DFT results

InCrO3 (R-3), (10-11) surface, 8.6 Å film by hybrid DFT (HSE06) → magnetic moment per atom 0.40 μ_B/atom
Cu2Sb2S5, Cd substituting for Sb in a sheet, 1 in 8 by hybrid DFT (HSE06) (remark: doubtful) → vacuum work function 6.20 eV
monoclinic O5PdSe2 (C2/c), Pd-site Cu, substitution level 1/4 by DFT (r2SCAN) → total spin moment m_s of the cell 1 μB, highest spin magnetic moment among all atomic sites 0.664 μB
chromia, (010)-cut slab, ca. 8 Å thick, outermost chromium exchanged for aluminum by hybrid DFT (HSE06) → highest spin magnetic moment among all atomic sites 2.861 μB
monoclinic LuSi2Y (Pm) by DFT (PBEsol) → aggregate shear-wave velocity V_S 3.291 km s⁻¹, Θ_D (elastic) 397.5 K
cubic uranium dioxide, neutral O-site vacancy, 24-atom host supercell, O-rich regime by DFT (PBEsol) → defect formation energy 6.04 eV
orthorhombic Mo3Se4Te4W (Pmm2), Mo-site Ta (site 3 of 3), substitution level 1/6 by PET-OMat-S (machine-learned potential) (remark: doubtful: it includes the strain energy of another functional's geometry) → energy of substitution -0.27 eV
(110) tetragonal MoRh2Ti3 surface (P4/mmm), 4.4 Å slab by HSE12s → vacuum work function 4.27 eV
orthorhombic dicobalt silicide, Si-site Cu, substitution level 1/8 by hybrid DFT (HSE06) (remark: doubtful: it includes the strain energy of another functional's geometry) → energy of substitution 0.84 eV
IrB (P-6m2), C substituting for B, 1 in 18 by r²SCAN+SOC (remark: doubtful: it includes the strain energy of another functional's geometry) → energy of substitution 2.64 eV
BaHfSe3 (Cmcm), neutral H interstitial, 30-atom cell, from the pure elements by hybrid DFT (HSE06) (remark: doubtful: it includes the strain energy of another functional's geometry) → defect formation energy 1.09 eV
tetragonal InPt3 (I4/mmm) by r²SCAN+SOC → V/N 16.3 Å³ per atom [experiment: InPt3 (Pm-3m): volume = 15.86 Å³/atom (diffraction)]
MnMoO6Te, O-site S (3-fold site) in a sheet, substitution level 1/24 by hybrid DFT (HSE06) (remark: not the ground state; doubtful) → ionisation energy 6.76 eV
tetragonal Al2Pt5Y (I4/mmm) by DFT (PBEsol) (remark: without LO-TO splitting) → top zone-centre optical mode 354 1/cm
Zr6FeSb2 (P-62m), Ti substituting for Zr (13-fold site), 8.33% Ti by DFT (r2SCAN) → density of electronic states g(E) within roughly 0.4 eV on either side of the Fermi level 0.907 states/eV per atom
Mn4Al3 (I4/mmm) by PET-OMat-S (machine-learned potential) → polycrystalline shear modulus in the Voigt-Reuss-Hill approximation 107.5 GPa, Young's modulus E in the Hill approximation 262.5 GPa, elastic modulus C11 282.7 GPa, elastic modulus C12 99.59 GPa, elastic modulus C13 120.4 GPa, elastic modulus C33 185.8 GPa
Fe4IrAl5 (P4/mmm), (110) surface, 6.1 Å film by PBEsol+DMFT → maximum long-time d-shell magnetic moment in the paramagnetic phase 1.460 μB, largest unscreened (instantaneous) d-shell local moment 2.108 μB, quasiparticle mass enhancement 2.745
CaAlSiN3 (P21), (100) surface, 4.9 Å film by hybrid DFT (HSE06) → electron affinity 1.11 eV
(110) tetragonal ordered ZnSe0.5Te0.5 surface (I-42d), 10.4 Å slab by WC (remark: doubtful: it includes the strain energy of another functional's geometry) → γ_surf 0.43 J m⁻²
(100) monoclinic B2Ba2MgS6 surface (C2/m), 14.9 Å slab by HISS+SOC → calculated smallest valence-to-conduction band gap at the same k-point 3.034 eV
(100) tetragonal AuPd2Y2 surface (P4/mbm), 3.7 Å slab by N12-SX (remark: doubtful) → density of electronic states g(E) within roughly 0.2 eV on either side of the Fermi level 0.675 states/eV per atom
trigonal MoN6W5 (P3m1), neutral N-site vacancy (site 2 of 6), 48-atom simulation cell, with respect to the elemental phases by DFT (r2SCAN) → defect formation energy 1.65 eV
hexagonal CsGdS2 (P6_3/mmc), neutral Gd-site vacancy, 32-atom supercell by DFT (r2SCAN) (remark: doubtful: the run may have ended in a false, metastable or unconverged electronic or spin state) → total spin moment m_s of the cell 52 μB
Ni10PbSiAs2 (I4/mmm) by HSEsol (remark: doubtful: the cell and its end members may not have kept one structure) → formation energy referenced to the P4/mmm phases of Ni5PbAs and Ni5SiAs 25.74 meV per atom